DFT results

compound  symmetry  system  method  remark  result  experimental value
AlW6SiC4  P-6m2, #187  +2% axial strain in the [1-100] direction  DFT-PBEsol  -  density of states within about 0.4 eV of the Fermi level 0.595 states/eV per atom; energy relative to the unstrained cell 4.347 meV/atom; uniaxial stress, positive in tension 5.797 GPa  -
Hf2TiS3Se3  P3m1  +1.2% biaxial strain in the (0001) plane  PET-OMAD-S+D3(BJ) (machine-learned potential)  -  volume 21 Å³/atom  -
MnSeO5  C2/c, #15  -  PBE+U  -  lattice constant a 6.830 Å; lattice constant b 8.584 Å; lattice constant c 6.997 Å; β of the conventional cell 114.4 °  -
Co2RhTa  P4/mmm, #123  -  r²SCAN+rVV10  -  calculated band gap 0.0 eV  -
ZrTe2I2  -  sheet  DFT-PBEsol  -  hole mass (harmonic mean over directions) 0.603 m_e  -
Mg5CdS3Te3  P3m1, #156  -  DFT (LDA)  -  density 3.661 g/cm³; mean distance to the nearest neighbour 2.531 Å; lattice constant a 4.257 Å; lattice constant c 20.60 Å; mean distance from the Mg site to its 4 nearest neighbours 2.582 Å  -
TaNbW2  Pm  -  DFT-PBE  -  density 15.69 g/cm³; mean distance to the nearest neighbour 2.779 Å  -
MoWS2Se2  P-6m2, #187  -  PBE+D3(BJ)  -  lowest optical phonon at the zone centre (negative if imaginary) 30.00 cm⁻¹  -
Nb2Zr3C5  I4/mmm, #139  -  WC  -  density of states within about 0.2 eV of the Fermi level 0.304 states/eV per atom  -
Sr3PCl3  Pm-3m, #221  -  PBE+D3  -  calculated band gap 1.5 eV  -
Sn8CaSr7O24  Pm-3m, #221  -  rigid-ion Morse (force field)  without LO-TO splitting  highest zone-center phonon frequency 890 cm-1  -
W2CuAl5  P4/mmm  -  SCAN  doubtful  density of states within about 0.2 eV of the Fermi level 0.096 states/eV per atom  -
ZrCo6SiGe5  P-6m2, #187  -  DFT-PBEsol  -  density of states within about 0.4 eV of the Fermi level 0.714 states/eV per atom  -
HgCdTe2  P-4m2  -  DFT-PBE  -  formation energy -0.3 eV/atom  -
Si3As3N  P6_3/m, #176  -1.5% (0001) biaxial strain  DFT (r2SCAN)  -  volume 20 Å³/atom  -
SrGe6N8  Imm2, #44  -  DFT-PBEsol  -  hole mass (harmonic mean over directions) 1.311 m_e  -
wurtzite InN  P63mc  -  DFT-PBE  without LO-TO splitting  highest zone-center phonon frequency 538 cm-1  InN (F-43m): highest zone-centre phonon 457 cm⁻¹ (film, Raman scattering)
MgIn3  Pm-3m  on the lattice of NaIn3  DFT-PBEsol  doubtful  mean Fermi velocity 12.61 10⁵ m/s  -
hexagonal La2O3  P-3m1, #164  -  DFT-PBEsol  -  static dielectric constant 26  static permittivity 30 (approximate)
GeZrO3  Amm2, #38  -  DFT (r2SCAN)  -  formation energy -2.5 eV/atom  -
Ir4TiTa  F-43m, #216  -  DFT-PBEsol  -  calculated band gap 0.0 eV  -
Co4YP12  Im-3, #204  -  DFT-PBE  -  lattice constant a 7.793 Å  -
rutile TiO2  -  +1.2% (001) biaxial strain  GFN1-xTB (tight binding)  -  volume 9 Å³/atom  unstrained TiO2 (P42/mnm): volume 10.41 Å³/atom (diffraction)
AlNi2Mo  Fm-3m, #225  -  MACE-MPA-0 (machine-learned potential)  -  lowest optical phonon at the zone centre (negative if imaginary) 116.5 cm⁻¹  -
rhombohedral Sb  R-3m  -1.2% biaxial strain in the (0001) plane  DFT-PBEsol  -  lattice constant a 4.272 Å; lattice constant c 11.19 Å; density 6.857 g/cm³; mean distance to the nearest neighbour 2.922 Å; shortest distance from Sb to its first shell of neighbours 2.922 Å; longest distance from Sb to its first shell of neighbours 3.281 Å  unstrained Sb (R-3m): a = 4.308, c = 11.274 Å; unstrained Sb (α, R-3m): density 6.68 g/cm³
NbYO4  P2/c, #13  -  DFT-PBEsol  -  formation energy -3.3 eV/atom  -
C2Si  P3m1  -  GFN1-xTB (tight binding)  -  lowest optical phonon at the zone centre (negative if imaginary) 215.5 cm⁻¹  -
Pb4AuRh  I422, #97  +0.8% axial strain in the [110] direction  DFT (r2SCAN)  -  density of states within about 0.2 eV of the Fermi level 0.491 states/eV per atom  -
TiSnPb2O6  P4/mmm, #123  pressure: 3 GPa  DFT (LDA)  -  calculated band gap 1.8 eV  -
NbP  P-6m2  -  MS2  -  density of states within about 0.2 eV of the Fermi level 0.210 states/eV per atom; mean Fermi velocity 3.382 10⁵ m/s  -
BVSi2  R3m  at 4 GPa  revTPSS  -  calculated band gap 0.0 eV  -
ZnCo3Cs4F12  C2, #5  -  PBE+U  -  lattice constant a 10.79 Å; lattice constant b 6.229 Å; lattice constant c 10.69 Å; β of the conventional cell 109.6 °  -